DFT results

Q: What does DFT (PBEsol) give for Ga2CdO4 (P-42m, tetragonal) (biaxial ε_∥ = +2.4%, (001) plane)?
A: The calculated E_g (direct) is 1.397 eV.
Measurements on unstrained Ga2CdO4 (Fd-3m) find a band gap of 3.5 eV (powder, diffuse reflectance).

Q: What does r2SCAN+D3(BJ) give for AlBPSb (P3m1, trigonal) (biaxial ε_∥ = +1%, (0001) plane)?
A: The cell volume per atom is 19.6 Å³/atom.

Q: What does DFT-LDA give for CdSiBr6 (R-3)?
A: The calculated band gap E_g is 1.05 eV.

Task: estimate the HSE06 hybrid DFT result for TaSn (P213).
Answer: density of states within about 0.2 eV of the Fermi energy 0.299 states/eV per atom

Task: estimate the r2SCAN meta-GGA result for AgCd2GaSe4 (I-42m).
Answer: lowest zone-center optical phonon frequency (negative if imaginary) 33.04 cm⁻¹

Q: What does rev-vdW-DF2 give for AlAuSr2 (R3m, rhombohedral)?
A: The heat of formation is -0.48 eV/atom.

Q: What does B3LYP+SOC give for SnHf2S3Se3 (P3m1, trigonal)?
A: The calculated E_g (direct) is 1.934 eV.

Q: What does WC give for Ca2MgS3 (P-3m1)?
A: The heat of formation is -1.97 eV/atom.

Task: estimate the HSE06 hybrid DFT result for MgRhZn (Imma) (remark: without LO-TO splitting).
Answer: highest Γ-point phonon frequency 321 cm⁻¹

Q: What does optB86b-vdW give for MoVS2Se2 (P3m1)?
A: The cell volume per atom is 18.8 Å³/atom.

Task: estimate the DFT (PBEsol) result for Rb2SnCd2Te4 (C2/m) (remark: without LO-TO splitting).
Answer: highest Γ-point phonon frequency 161 cm⁻¹

Q: What does r2SCAN meta-GGA give for Au2Co2Mo (P-3m1, trigonal)?
A: The cell volume per atom is 14.9 Å³/atom.

Task: estimate the r2SCAN meta-GGA result for D022 Al3Ta.
Answer: density of states within about 0.2 eV of the Fermi energy 0.149 states/eV per atom, ħω_p (directional average) 1.904 eV, ω_p (basal plane) 1.874 eV, ω_p ∥ c 1.961 eV, orientationally averaged ρλ figure of merit 56.24 10⁻¹⁶ Ω m² and ρ_0λ within the basal plane 63.13 10⁻¹⁶ Ω m²

Task: estimate the DFT (PBEsol) result for antifluorite Be2Si (remark: without LO-TO splitting).
Answer: highest Γ-point phonon frequency 461 cm⁻¹

Q: What does TASK give for PbB2Se2S2 (C2, monoclinic)?
A: The calculated band gap E_g is 3.02 eV.

Task: estimate the SevenNet-0 (machine-learned potential) result for Al2NiCo (P4/mmm, tetragonal) (at the lattice parameters of CoNiZn2) (remark: doubtful: it relaxed to a cell whose proportions differ from the given one's by over 8%; without LO-TO splitting).
Answer: highest Γ-point phonon frequency 275 cm⁻¹

Task: estimate the r2SCAN meta-GGA result for Ga2Sr2Si2PN5 (P1, triclinic) (at the lattice parameters of Sr2Al2Si2PN5).
Answer: lowest zone-center optical phonon frequency (negative if imaginary) 101.0 cm⁻¹, average ε_∞ 5.685 and direction-averaged n(0) 2.384

Task: estimate the PBEsol+SOC result for Zn2AgBa (R3m, rhombohedral).
Answer: calculated band gap E_g 0.00 eV

Task: estimate the WC result for LiNaSe (F-43m, cubic).
Answer: calculated band gap E_g 2.43 eV

Task: estimate the rVV10 result for VSc3O4Br4 (Fmm2, orthorhombic) (at a pressure of 6 GPa).
Answer: total magnetic moment per atom 0.17 μB/atom

Q: What does HSE06 hybrid DFT give for Cu3Ni2Pt (P-6m2, hexagonal) (remark: without LO-TO splitting)?
A: The highest Γ-point phonon frequency is 261 cm⁻¹.

Q: What does DFT (PBEsol) give for Ca2HgO3 (R-3m) (on the lattice of Cd2HgO3)?
A: The lowest zone-center optical phonon frequency (negative if imaginary) is 96.07 cm⁻¹.

Q: What does MACE-MPA-0 (machine-learned potential) give for GaInCa6O2 (Fm-3m, cubic) (at a pressure of 2 GPa) (remark: without LO-TO splitting)?
A: The highest Γ-point phonon frequency is 311 cm⁻¹.

Q: What does r2SCAN meta-GGA give for Cu2ZnSiSSe3 (Cm) (+1.6% biaxial strain in the (001) plane)?
A: The cell volume per atom is 20.5 Å³/atom.